1. Co1 Rh1 Ta2 (P4/mmm): SOGGA11 (remark: doubtful) mean Fermi speed 3.684 10⁵ m/s
2. chalcopyrite CuInS₂, -1.5% biaxial strain in the (001) plane: r²SCAN mean atomic volume 21.0 Å3/atom; vs expt.: unstrained CuInS2 (I-42d): volume 21.20 Å³/atom (diffraction)
3. Cd1 O8 Si2 Zn3 (R-3m): PBEsol mean atomic volume 10.2 Å3/atom
4. Hg2 Mg1 S4 Zn1 (R3m): PBEsol lowest optical phonon frequency at Γ (imaginary shown as negative) 22.16 cm-1, lattice thermal conductivity perpendicular to the c axis at 300 K 3.031 W/mK
5. A15 Mo₃Sn, -3% biaxial strain in the (001) plane, other dimensions held: HISS lowest optical phonon frequency at Γ (imaginary shown as negative) 120.4 cm-1
6. As1 In3 P2 (Imm2): GFN1-xTB (tight binding) Debye characteristic temperature from elastic data 231.5 K
7. C1 N2 V6 (P-31m): PBEsol+DMFT calculated energy band gap 0.00 eV
8. Al1 Ga1 Sc2 (Pmma): r²SCAN mean atomic volume 18.9 Å3/atom
9. Ba1 N2 (C2/c): r²SCAN ΔHf -0.66 eV atom⁻¹; vs expt.: formation enthalpy -172 kJ/mol
10. In2Al2N3As (Pmm2): HSE06 calculated energy band gap 0.00 eV
11. Co1 Fe1 Nb1 Si1 (F-43m): r²SCAN+rVV10 mean atomic volume 12.3 Å3/atom
12. Al2 Ba1 O6 Zr1 (P-3m1): MACE-MPA-0 (machine-learned potential) lowest optical phonon frequency at Γ (imaginary shown as negative) 69.19 cm-1
13. Ag3 Hf2 Ti1 Zr6 (Cmmm), -1.5% biaxial strain in the (001) plane: SevenNet-l3i5 (machine-learned potential) mean atomic volume 21.0 Å3/atom
14. As2 Au2 Ba1 La1 (P-3m1): LDA ΔHf -0.98 eV atom⁻¹
15. Cu2AsTe (P-6m2), on the lattice of Pd2AsTe: PBEsol density of states within about 0.2 eV of the Fermi energy 0.553 states/eV per atom, mean Fermi speed 6.886 10⁵ m/s, unscreened plasma energy averaged over polarisation directions 7.032 eV, intraband plasma energy for polarisation parallel to the basal plane 6.454 eV, ωp ∥ c 8.064 eV, ρ × λ (directional average) 8.433 10⁻¹⁶ Ω m²
16. Ga1 In4 P3 Sb2 (R3m), -0.8% biaxial strain in the (11-20) plane: r²SCAN mean atomic volume 28.0 Å3/atom
17. P1 Te1 Ti1 (Immm), on the lattice of TiPSe: HSE06 calculated energy band gap 0.00 eV
18. Se2 Sr1 (C2/c): HSE12 calculated direct band gap 1.803 eV
19. Heusler MgYZn₂: HISS mean atomic volume 19.9 Å3/atom
20. Ta2Os (P-3m1): r²SCAN ΔHf -0.37 eV atom⁻¹
21. Ge1 Mn1 Sr1 (P4/nmm): PBEsol+SOC net magnetic moment μ 0.72 μB per atom
22. ZrTaAg (P4/nmm): rVV10 density of states within about 0.4 eV of the Fermi energy 0.860 states/eV per atom
23. CaZrHf2O7 (C2), +2% biaxial strain in the (001) plane, other dimensions held: HSE06 lowest optical phonon frequency at Γ (imaginary shown as negative) 74.27 cm-1
24. CoPt3 (Pm-3m), +2.4% shear strain between [110] and [001]: HSE06 density of states within about 0.2 eV of the Fermi energy 0.500 states/eV per atom, electron spin polarization in an energy window around EF 0.43 %, largest on-site spin moment 2.485 μ_B, energy difference ΔE with respect to the unstrained lattice 3.017 meV/atom, shear stress σs 2.790 GPa; vs expt.: unstrained CoPt3 (L1_2 ordered, Pm-3m): ordered moment 1.64 μB (for Co, bulk, chemically ordered, polarized neutron scattering)
25. Ag1 Ga1 Se3 Zn1 (Cm): r²SCAN ΔHf -0.62 eV atom⁻¹
26. Ge3SiC4 (Pm): r²SCAN mean atomic volume 12.2 Å3/atom
27. Hg2 S4 Se3 Zn5 (R3m): r²SCAN (remark: without LO-TO splitting) top zone-centre optical mode 331 cm-1
28. Au1 Ba1 Ca1 Sb1 (F-43m): WC lowest optical phonon frequency at Γ (imaginary shown as negative) 45.40 cm-1
29. Rb2SrCaAs2 (P-4m2): evGW@r²SCAN calculated energy band gap 2.32 eV
30. Cu1 Ga1 Mo4 (I422): PBEsol ΔHf 0.14 eV atom⁻¹
31. Mg1 Si1 Sr1 (P4₂/mmc): r²SCAN ΔHf -0.13 eV atom⁻¹
32. As1 In4 P3 (R3m): r²SCAN a-axis length 4.211 Å, cell length c 41.29 Å, crystallographic density Dx 4.926 g/cc, mean nearest-neighbour distance 2.567 Å